DFT results

- TiCoZn2 in Fm-3m, cubic: DFT-r2SCAN density of states N(E) averaged over approximately EF ± 0.2 eV 0.540 states/eV per atom, mean Fermi velocity ⟨vF⟩ 3.648 10⁵ m/s
- TiMoS3Te in P3m1, trigonal, using the ZrMoS3Te cell parameters: PBE+D3(BJ) density of states N(E) averaged over approximately EF ± 0.2 eV 0.533 states/eV per atom
- WNbS4 in P-6m2: DFT-r2SCAN density of states N(E) averaged over approximately EF ± 0.2 eV 0.408 states/eV per atom
- manganese bismuth in P6_3/mmc, hexagonal: DFT-r2SCAN density of states N(E) averaged over approximately EF ± 0.2 eV 0.352 states/eV per atom, mean Fermi velocity ⟨vF⟩ 6.988 10⁵ m/s, spin polarization around the Fermi energy 21.48 %, maximum atom-resolved spin moment 4.067 μ_B [measured: ordered moment = 3.5 μB (single crystal, for Mn, 300 K, single-crystal neutron diffraction)]
- In2GaSe3 in Immm, orthorhombic: DFT-r2SCAN density of states N(E) averaged over approximately EF ± 0.2 eV 0.310 states/eV per atom
- SrAl2PbO6 in P4/mmm, at 2 GPa: DFT (LDA) density of states N(E) averaged over approximately EF ± 0.2 eV 0.491 states/eV per atom
- YPb3 in Pm-3m, cubic: SCAN (remark: doubtful: the k-mesh, or the interpolation on it, may be too coarse) density of states N(E) averaged over approximately EF ± 0.2 eV 0.470 states/eV per atom, mean Fermi velocity ⟨vF⟩ 6.702 10⁵ m/s
- NiPd in P-6m2: DFT-r2SCAN density of states N(E) averaged over approximately EF ± 0.2 eV 1.369 states/eV per atom, spin polarization around the Fermi energy -80.77 %, maximum atom-resolved spin moment 0.910 μ_B
- Sn2SeTe in P4mm, tetragonal: DFT-r2SCAN density of states N(E) averaged over approximately EF ± 0.2 eV 0.395 states/eV per atom, mean Fermi velocity ⟨vF⟩ 6.294 10⁵ m/s
- Ti2SeS in Imm2, orthorhombic: DFT-PBE (remark: doubtful) density of states N(E) averaged over approximately EF ± 0.2 eV 0.210 states/eV per atom
- SRO in I4/mcm, tetragonal: DFT-PBE density of states N(E) averaged over approximately EF ± 0.2 eV 0.453 states/eV per atom, spin polarization around the Fermi energy -31.84 %, maximum atom-resolved spin moment 1.270 μ_B [measured: SrRuO3 (perovskite, Pnma): ordered moment = 1.4 μB (for Ru, neutron diffraction)]
- HfSTe, ultrathin sheet, biaxially strained in plane by +0.5%: DFT (LDA) (remark: doubtful) density of states N(E) averaged over approximately EF ± 0.2 eV 0.257 states/eV per atom